DFT (PBEsol) predicts that orthorhombic ordered Hf0.125Ti0.875Si [No. 47] (+1.6% uniaxial strain along [010]) has a volume of 14.5 Å^3/atom. DFT (PBEsol) predicts that tetragonal ordered AlP0.4As0.4Sb0.2 [No. 119] has a wavenumber of the lowest-lying optical phonon at the Brillouin zone centre (negative if imaginary) of 58.85 1/cm. DFT (PBEsol) gives rhombohedral ordered Hf0.5Zr0.5S2 [No. 166] a ΔHf of -1.36 eV/atom. PET-MAD-S 1.6 (machine-learned potential) predicts that trigonal CN2Nb2V [No. 156] has a C44 of 164.3 GPa, a Hill-averaged Poisson ratio of 0.207, a longitudinal acoustic velocity (polycrystalline average) of 8.419 km s⁻¹, a vt (polycrystal) of 5.119 km s⁻¹ and a θD from the mean sound velocity of 772.3 K. GW (G0W0@PBE) gives hexagonal ordered Mo0.5W0.5S2 [No. 187] (+2% biaxial strain in the (0001) plane) a calculated bandgap energy of 1.10 eV. Measurements on unstrained Mo0.5W0.5S2 (alloy, P63/mmc) find a band gap of 1.4 eV (photoluminescence at ambient conditions). DFT (r2SCAN) gives orthorhombic Cr8MnO16Zn3 [No. 21] a largest atomic spin magnetic moment of 4.450 Bohr magnetons. RPBE gives monoclinic ordered Ge0.25Si0.75 [No. 8] (+2% uniaxial strain along [001]) an effective mass of electrons of 0.26 m_0. CHGNet 0.3.0 (machine-learned potential) predicts that rhombohedral ordered Ga0.5Al1.5O3 [No. 146] (+1.6% biaxial strain in the (0001) plane) has a volume of 9.2 Å^3/atom. DFT (PBE) predicts that tetragonal InZn2Zr [No. 123] has a C13 of 59.04 GPa, a C33 of 139.5 GPa, a C44 of 62.05 GPa, a Hill-averaged Poisson ratio of 0.242, a longitudinal acoustic velocity (polycrystalline average) of 4.692 km s⁻¹ and a vt (polycrystal) of 2.737 km s⁻¹. DFT (PBE) gives monoclinic ordered Sn0.5Ge0.5Sb2Te4 [No. 8] (+1% uniaxial strain along [001]) a volume of 34.8 Å^3/atom. DFT (PBE) gives monoclinic AgAlSSe [No. 9] a shortest Ag–neighbor distance in the first coordination shell of 2.556 Å and a longest Ag–neighbour distance in the first coordination sphere of 2.702 Å. DFT-LDA predicts that orthorhombic KO6Pb2Sc [No. 38] has a ΔHf of -1.70 eV/atom. DFT (PBEsol) predicts that rhombohedral Al2InO6Sc [No. 146] (-3% biaxial strain in the (0001) plane, other dimensions held) has an E_strain of 33.89 meV atom⁻¹ and a mean in-plane normal stress in the tension-positive convention of -18.80 GPa. HSE06@PBE gives orthorhombic zinc germanium nitride [No. 33] a calculated bandgap energy of 3.00 eV. In experiments on it, the band gap is 3.4 eV (vapor-liquid-solid grown, photoluminescence). LAK gives monoclinic ordered WHfS3.5Se0.5 [No. 6] a calculated bandgap energy of 0.00 eV. RPBE gives NaAgClBr [R3m] (-1.5% biaxial strain in the (0001) plane) a volume of 26.1 Å^3/atom. DFT (r2SCAN) predicts that In5AlP6 [Cm] has an effective mass of electrons of 0.11 m_0. DFT (PBE) gives tetragonal Ba3Bi3Ca2 [No. 115] a DOS near EF (about ±0.2 eV) of 0.653 states/eV per atom. PBE+D3 predicts that tetragonal BiCs2CuF6 [No. 123] (remark: doubtful: the gap is so narrow that the bands may be crossed or inverted) has a calculated bandgap energy of 0.12 eV. MS2 predicts that orthorhombic Al2PtTi [No. 31] (remark: doubtful: it includes the strain energy of another functional's geometry) has a ΔHf of -0.72 eV/atom. PBE+D4 gives hexagonal zinc oxide (ZnO) [No. 186] a hole effective mass mh* harmonically averaged over directions of 0.371 m_0. Experiment gives ZnO (wurtzite, P63mc) a hole mass of 0.59 m_e (single value). SCAN predicts that wurtzite AlN [P63mc] has a volume of 10.3 Å^3/atom. Measurements on AlN (P63mc) find a volume of 10.43 Å³/atom (diffraction). DFT (PBEsol) predicts that cubic ordered Sn0.75Si0.25C [No. 215] (+0.5% biaxial strain in the (001) plane) has a volume of 14.4 Å^3/atom. revPBE predicts that hexagonal Fe2W [No. 194] (remark: doubtful) has a magnetic moment of 0.37 Bohr magnetons per atom. PET-OMAD-S (machine-learned potential) predicts that CsCl-type LaMg (+0.5% biaxial strain in the (110) plane) (remark: without LO-TO splitting) has a top zone-centre optical mode of 193 1/cm. DFT-LDA gives a sheet of tin disulfide (SnS2) (+4.5% biaxial strain in its plane) (remark: doubtful) a hole effective mass mh* harmonically averaged over directions of 1.752 m_0. DFT (PBE) gives orthorhombic ordered In0.5Ga0.5P0.5Sb0.5 [No. 25] (-1.2% biaxial strain in the (100) plane) an a of 4.286 Å, a lattice parameter b of 4.264 Å, a lattice parameter c of 6.050 Å, a density of 5.065 g/cc, a mean nearest-neighbor separation of 2.546 Å and a shortest Sb–neighbor distance in the first coordination shell of 2.636 Å. HSE06@PBE gives trigonal MgO6SnZn4 [No. 156] a calculated minimum direct energy gap of 1.222 eV. DFT (PBE) predicts that YbH2 [Pnma] has a calculated bandgap energy of 0.26 eV. PET-OMat-S (machine-learned potential) predicts that monoclinic ordered PdGe0.5Si0.5 [No. 6] (remark: without LO-TO splitting) has a top zone-centre optical mode of 331 1/cm. PET-OMat-S (machine-learned potential) gives cubic cadmium selenide [No. 216] (+3% uniaxial strain along [001], other dimensions held) an E_strain of 4.700 meV atom⁻¹ and an applied uniaxial stress (σ > 0 for tension) of 1.645 GPa. r2SCAN+D3(BJ) predicts that Re2Mo2S3Te5 [Pm] has a ΔHf of -0.36 eV/atom.